* ordered Ta₀.₂₅Nb₀.₇₅C (space group Pmmm, No. 47): DFT-r2SCAN volume 11.2 Å³/atom
* TaSbO₅ (space group I4mm, No. 107): SevenNet-0 (machine-learned potential) volume 18.9 Å³/atom
* CeRu2Si2 (space group I4/mmm), -1% biaxial strain in the (001) plane: DFT-PBE volume 17.0 Å³/atom [expt.: unstrained CeRu2Si2 (I4/mmm): volume = 17.15 Å³/atom (diffraction)]
* scandium indium aluminum oxide Sc₂InAlO₆ (space group R3, No. 146): DFT-PBEsol volume 11.0 Å³/atom
* TaWC2 (space group R-3m), +2.4% uniaxial strain along [1-100]: DFT-PBE volume 11.0 Å³/atom
* Hf₄CN₃ (space group C2/m, No. 12), C2/m order with 46% unlike pairs: DFT-PBEsol volume 11.5 Å³/atom
* titanium niobium nitride Ti₃Nb₂N₅ (space group R3̄m, No. 166), -1.2% biaxial strain in the (10-10) plane: DFT-PBE volume 9.9 Å³/atom
* intermetallic IrAg₃ (space group Pnnm, No. 58): PET-OMat-S (machine-learned potential) volume 16.7 Å³/atom
* CuSn3O4 (space group P4mm), +1% biaxial strain in the (001) plane: rev-vdW-DF2 volume 16.9 Å³/atom
* ordered Si₀.₅Sn₀.₅ (space group Pm3̄m, No. 221): GFN1-xTB (tight binding) volume 17.2 Å³/atom
* InGaAlSb3 (space group P1), P1 order with 62% unlike pairs: PET-OMAD-S (machine-learned potential) volume 30.7 Å³/atom
* tantalum vanadium molybdenum selenide TaV₂MoSe₆ (space group R3, No. 146), +0.75% biaxial strain in the (0001) plane: SevenNet-0 (machine-learned potential) volume 20.5 Å³/atom
* lanthanum lutetium zirconium oxide LaLuZr₂O₇ (space group Imma, No. 74): DFT-r2SCAN volume 13.6 Å³/atom
* GeSc₂Te₄ (space group I4̄m2, No. 119): DFT-PBEsol volume 28.0 Å³/atom
* intermetallic CoAg (space group P3m1, No. 156): DFT-PBEsol volume 13.7 Å³/atom
* ordered Si₀.₂₅Ge₀.₇₅ (space group P3m1, No. 156), -1.5% biaxial strain in the (0001) plane: DFT-PBEsol volume 21.6 Å³/atom